{"compound": "LaPd2In", "space_group": "P63/mmc", "system": "at 8 GPa", "method": "r²SCAN", "remark": "doubtful: the average over energy may be far from the value at the Fermi level itself, and can even change the other way", "density of states N(E) averaged over approximately EF ± 0.2 eV [states/eV per atom]": 0.485}
{"compound": "hexagonal Zr3P2S3", "space_group": "No. 189", "system": "-1.5% uniaxial strain parallel to [0001]", "method": "PBEsol", "lattice constant a [Å]": 7.075, "length of lattice vector c [Å]": 3.490, "D_calc [g/cm3]": 4.739, "mean NN distance [Å]": 2.551, "distance from zirconium to the closest atom in its first coordination shell [Å]": 2.476, "longest center-to-vertex distance in the Zr coordination polyhedron [Å]": 2.777}
{"compound": "rhombohedral Sr3RhCrO6", "space_group": "No. 167", "method": "r²SCAN", "maximum local spin moment [Bohr magnetons]": 2.880}
{"compound": "hexagonal MgAuGa", "space_group": "No. 189", "system": "under biaxial strain of -1% in the (11-20) plane", "method": "PBEsol", "atomic volume [Å^3/atom]": 17.2, "experiment": "unstrained MgAuGa (P-62m): volume = 17.62 Å³/atom (296 K, diffraction)"}
{"compound": "TiTaAl4", "space_group": "Imma", "method": "PBE", "density of states N(E) averaged over approximately EF ± 0.4 eV [states/eV per atom]": 0.479}
{"compound": "monoclinic MnCuB8", "space_group": "No. 12", "system": "under 3 GPa pressure", "method": "PBEsol", "lattice constant a [Å]": 7.070, "unit cell dimension b [Å]": 2.972, "length of lattice vector c [Å]": 7.269, "D_calc [g/cm3]": 4.476, "mean NN distance [Å]": 1.763, "distance from copper to the closest atom in its first coordination shell [Å]": 2.027}
{"compound": "hexagonal In3CuS3Te2", "space_group": "No. 189", "method": "PBE", "E_f [eV per atom]": -0.21}
{"compound": "B2 MgAu", "space_group": "No. 221", "method": "MACE-MPA-0 (machine-learned potential)", "atomic volume [Å^3/atom]": 18.0, "experiment": "volume = 17.31 Å³/atom (diffraction)"}
{"compound": "trigonal HgZn3S3Se", "space_group": "No. 156", "system": "+2% uniaxial strain parallel to [1-100]", "method": "PBEsol", "computed lowest direct band-gap energy E_dir [eV]": 0.778}
{"compound": "monoclinic MnZnS2", "space_group": "No. 8", "system": "under biaxial strain of +1% in the (001) plane", "method": "RPBE", "total magnetic moment per atom [Bohr magnetons per atom]": 0.00}
{"compound": "trigonal TaNbN2", "space_group": "No. 156", "method": "SevenNet-0 (machine-learned potential)", "atomic volume [Å^3/atom]": 13.3}
{"compound": "tetragonal PbTi2SnO6", "space_group": "No. 123", "method": "PBEsol", "remark": "doubtful", "average electron effective mass [m0]": 0.65}
{"compound": "orthorhombic KNaCoO2", "space_group": "No. 66", "method": "PBE+U", "atomic volume [Å^3/atom]": 15.4}
{"compound": "trigonal HfMoC", "space_group": "No. 157", "method": "PET-MAD-S 1.6 (machine-learned potential)", "remark": "without LO-TO splitting", "ω_max(Γ) [1/cm]": 604}
{"compound": "orthorhombic SiC", "space_group": "No. 51", "method": "PW91", "density of states N(E) averaged over approximately EF ± 0.2 eV [states/eV per atom]": 0.238, "average Fermi velocity [10⁵ m/s]": 7.439}
{"compound": "Sr2CoF6", "space_group": "Cmce", "method": "PBE+U", "atomic volume [Å^3/atom]": 15.6}
{"compound": "WMoSe4", "system": "freestanding sheet, uniaxial strain εxx = +0.8%, x ∥ shortest lattice vector", "method": "PBEsol", "remark": "without LO-TO splitting", "ω_max(Γ) [1/cm]": 342}
{"compound": "tetragonal Li4AsH", "space_group": "No. 88", "system": "-2.25% uniaxial strain parallel to [001]", "method": "r2SCAN+D3(BJ)-ATM", "computed lowest direct band-gap energy E_dir [eV]": 1.778}
{"compound": "HfSe2", "space_group": "Pa-3", "method": "rev-vdW-DF2", "Debye temperature ΘD from the average sound velocity [K]": 243.9}
{"compound": "trigonal WCrS2Se2", "space_group": "No. 156", "system": "under biaxial strain of -2% in the (0001) plane", "method": "PET-MAD-S 1.6+D3(BJ) (machine-learned potential)", "energy relative to the unstrained structure [meV/atom]": 11.71, "mean in-plane stress σ∥ (positive = tensile) [GPa]": -5.218}
{"compound": "stishovite (SiO2)", "system": "under 8 GPa pressure", "method": "PBEsol", "total (electronic + ionic) dielectric constant": 9.9, "experiment": "SiO2 (amorphous, quartz glass) at ambient pressure: static permittivity = 3.8"}
{"compound": "NbS2", "system": "freestanding sheet", "method": "PBEsol", "WF [eV]": 6.11}
{"compound": "wurtzite AlSb", "system": "under biaxial strain of -1.5% in the (0001) plane", "method": "PBEsol", "remark": "doubtful", "average ε∞": 11.58, "static refractive index n(0) averaged over directions": 3.404, "experiment": "unstrained AlSb (F-43m): electronic permittivity = 10.24 (300 K), refractive index = 3.445 (at the band-gap energy)"}
{"compound": "PtS2", "system": "sheet, +4.8% biaxial strain in its plane", "method": "PET-MAD-S 1.6+D3(BJ) (machine-learned potential)", "energy relative to the unstrained structure [meV/atom]": 55.24, "mean in-plane stress (σxx + σyy)/2 (negative in compression) [N/m]": 4.914}
{"compound": "hexagonal Na3Sb", "space_group": "P63/mmc", "method": "LDA", "atomic volume [Å^3/atom]": 27.2, "experiment": "volume = 29.48 Å³/atom (diffraction)"}
{"compound": "cubic Ti", "space_group": "No. 225", "method": "CHGNet 0.3.0 (machine-learned potential)", "longitudinal acoustic velocity (polycrystalline average) [km s⁻¹]": 4.484, "transverse acoustic velocity vT in polycrystalline form [km s⁻¹]": 1.153, "Debye temperature ΘD from the average sound velocity [K]": 151.2, "experiment": "Ti (P63/mmc): longitudinal speed of sound = 6.07 km/s (polycrystal, 295 K), transverse speed of sound = 3.19 km/s (polycrystal); Ti (hcp, P63/mmc): Debye temperature = 426 K (0 K, calorimetric)"}
{"compound": "rhombohedral Cs6OBr4", "space_group": "No. 167", "system": "under biaxial strain of -1.5% in the (10-10) plane", "method": "PET-OMAD-S (machine-learned potential)", "atomic volume [Å^3/atom]": 40.6}
{"compound": "SbB2As3", "space_group": "P-6m2", "system": "-1% biaxial strain in the (0001) plane", "method": "PBE+D3(BJ)", "lattice constant a [Å]": 3.407, "D_calc [g/cm3]": 5.015}
{"compound": "GaS", "system": "freestanding sheet", "method": "HSE06@PBE", "computed lowest direct band-gap energy E_dir [eV]": 3.572}
{"compound": "hcp Ag", "space_group": "No. 194", "system": "hexagonal close-packed starting structure", "method": "PBEsol", "atomic volume [Å^3/atom]": 16.7, "experiment": "volume = 17.81 Å³/atom (diffraction)"}
{"compound": "orthorhombic HfZr3S8", "space_group": "No. 38", "method": "LAK", "direction-averaged hole mass mh (harmonic mean) [m0]": 0.474}
{"compound": "orthorhombic Co7Ni", "space_group": "No. 25", "method": "LAK", "remark": "doubtful: it includes the strain energy of another functional's geometry", "E_f [eV per atom]": 0.01}